First-principles data

| Compound | Space group | System | experiment | Functional | Calculated energy band gap [eV] |
|---|---|---|---|---|---|
| GdYH<sub>2</sub>O<sub>4</sub> | Pm | - | - | PBEsol | 3.42 |
| ordered Sn<sub>0.25</sub>Ge<sub>0.75</sub>Se | Pm | under uniaxial strain of -1.5% in the [010] direction | - | HSE06@PBE | 1.05 |
| ordered GaTe<sub>0.5</sub>Se<sub>0.5</sub> | P-6m2 | under uniaxial strain of -2.4% in the [11-20] direction | GaTe0.5Se0.5 (alloy, monoclinic, C2/m): band gap = 1.8 eV (nanostructure, photoluminescence) | HSE06 | 0.95 |
| Sb<sub>2</sub>AsPO<sub>8</sub> | - | nanosheet | - | HSE06@PBE | 5.01 |
| willemite-II silicon nitride | - | +1% equibiaxial strain in (111) | unstrained Si3N4 (amorphous): band gap = 5.0 eV (approximate value) | HSE06@PBE | 5.41 |
| Y<sub>6</sub>AlC<sub>2</sub>Pb | P4/mmm | -3% equibiaxial strain in (001) | - | PBE | 0.00 |
| Hf<sub>3</sub>SnO<sub>8</sub> | P4/mmm | - | - | HSE06@PBE | 3.09 |
| SnZnS<sub>2</sub> | P-6m2 | - | - | rSCAN | 1.35 |
| bulk Janus 3R-MoSSe | - | +3% axial strain along [11-20] at fixed cross-section | MoSSe (P3m1): optical gap = 1.78 eV (film, 1 layer, 0 K, photoluminescence of the neutral exciton) | GFN1-xTB (tight binding) | 0.87 |
| SnC<sub>2</sub>O<sub>6</sub> | C2 | shear strain of +2.25% between the [001] and [010] directions | - | HSE06@PBE | 4.62 |
| defect chalcopyrite HgGa2Se4 | I-4 | - | band gap = 1.95 eV | HSE06@PBE | 1.65 |
| Na2TaNbO6 | Fm-3m | - | - | revPBE | 2.00 |
| ScSi<sub>2</sub>NbO<sub>8</sub> | I-4m2 | - | - | r2SCAN | 3.27 |
| NbW | Cmmm | under uniaxial strain of -0.75% in the [010] direction | - | PBEsol | 0.00 |
| Ag<sub>2</sub>HgO<sub>2</sub> | I4/mmm | - | - | PBE | 0.00 |
| Sn<sub>2</sub>Re<sub>2</sub>SeTe<sub>7</sub> | P3m1 | - | - | LDA | 0.00 |
| Zn<sub>4</sub>SSe<sub>2</sub>Te | Pm | - | - | PBE+rVV10L | 0.95 |
| ordered Mg<sub>0.5</sub>Zn<sub>0.5</sub>O | P-4m2 | - | Mg0.5Zn0.5O (alloy, P63mc): band gap = 4.5 eV (film) | LDA | 1.83 |
| baddeleyite titanium dioxide | - | +1% equibiaxial strain in (100) | unstrained TiO2 (phase not stated): band gap = 3.0 eV (bulk) | PBEsol | 2.13 |
| Sc2GaAlO6 | P-6m2 | -1.6% uniaxial strain along [0001] | - | r2SCAN | 3.92 |
| ZrPtSe<sub>4</sub> | P2/c | - | - | rev-vdW-DF2 | 0.30 |
| Hf<sub>2</sub>W<sub>2</sub>N<sub>5</sub> | C2/m | +4.5% equibiaxial strain in (001) | - | LDA | 0.00 |
| zinc-blende aluminum phosphide | - | +1.2% equibiaxial strain in (110) | unstrained AlP (zincblende, F-43m): band gap = 2.45 eV (298 K, indirect) | GW (G0W0 from PBE) | 2.32 |
| lonsdaleite (carbon) | P6<sub>3</sub>/mmc | -1.5% equibiaxial strain in (10-10) | unstrained C (phase not stated): band gap = 5.47 eV (indirect) | PW91 | 3.23 |
| ordered Sn<sub>0.25</sub>Si<sub>0.25</sub>Ge<sub>0.5</sub> | P-4m2 | - | - | r2SCAN | 0.29 |
| Ba2LaSbO6 | R-3 | -1% biaxial strain in the (0001) plane | - | r2SCAN | 5.01 |
| lanthanum gallate | Pm-3m | at a pressure of 4 GPa | LaGaO3 (orthorhombic perovskite, Pnma) at ambient pressure: band gap = 4.4 eV | HSE06@PBE | 5.09 |
| Al<sub>4</sub>GaP<sub>4</sub>Sb | Cm | -1.5% equibiaxial strain in (001) | - | mBJ | 1.13 |
| Cd<sub>2</sub>HgSTe<sub>2</sub> | Imm2 | under uniaxial strain of +1.6% in the [001] direction | - | PBEsol | 0.00 |
| MgCd2SeTe2 | P3m1 | -0.8% uniaxial strain along [1-100] | - | GLLB-SC | 1.91 |
| Mn<sub>2</sub>FeNi | P2/m | +0.8% equibiaxial strain in (001) | - | r2SCAN | 0.00 |
| 1T-HfS2 | P-3m1 | - | band gap = 1.96 eV (indirect) | LDA (VWN) | 0.68 |